Calculated properties

1. tetragonal Sn6ScCa (P4/mmm, No. 123): TPSS density of states within about 0.2 eV of the Fermi level 0.449 states/eV per atom
2. γ-MnS (P63mc, No. 186), pressure: 4.5 GPa: mBEEF (remark: not the ground state) magnetic moment 2.50 μB/atom
3. GeSiO4 (P-421m), +0.8% biaxial strain in the (001) plane: r2SCAN lattice constant a 4.330 Å, lattice constant c 5.537 Å, density 5.271 g/cm³, mean distance to the nearest neighbour 1.789 Å, shortest distance from O to its first shell of neighbours 1.772 Å, longest distance from O to its first shell of neighbours 1.905 Å
4. cubic ZnCoRhTa (F-43m, No. 216), +3.6% (110) biaxial strain, out-of-plane dimension fixed: PBEsol+DMFT largest lasting moment of a d shell in the paramagnet 0.542 μB, largest instantaneous moment of a d shell 1.500 μB, mass enhancement of the quasiparticles 1.648
5. tetragonal GaLaH4F2 (I4/mmm, No. 139), same cell size and shape as LuGaH4F2: EV93 electron effective mass 0.90 m_e
6. trigonal Co8TaW2Ti (P3m1, No. 156): PBEsol volume 11.8 Å³/atom
7. monoclinic In3PAs2 (Cm, No. 8): r2SCAN calculated band gap 0.33 eV [measured: In3PAs2 (alloy, F-43m): band gap = 0.7 eV (0 K, transmission edge and photoluminescence)]
8. tetragonal Au6PdMg (I4/mmm, No. 139), -2.4% (001) biaxial strain, out-of-plane dimension fixed: BLYP density of states within about 0.2 eV of the Fermi level 0.278 states/eV per atom
9. monoclinic CuAg2NiO4 (P2/m, No. 10): HSE06 magnetic moment 0.37 μB/atom
10. cubic RhRuTiB (F-43m, No. 216): r2SCAN density 8.999 g/cm³, mean distance to the nearest neighbour 2.506 Å, lattice constant a 5.788 Å, mean distance from the B site to its 8 nearest neighbours 2.506 Å
11. trigonal Eu2H3Cl (P-3m1, No. 164), biaxially strained by +0.8% in the (0001) plane: GAM magnetic moment 2.33 μB/atom
12. La2Lu2Ge2O (I4/mmm): HSE06 formation energy -1.53 eV/atom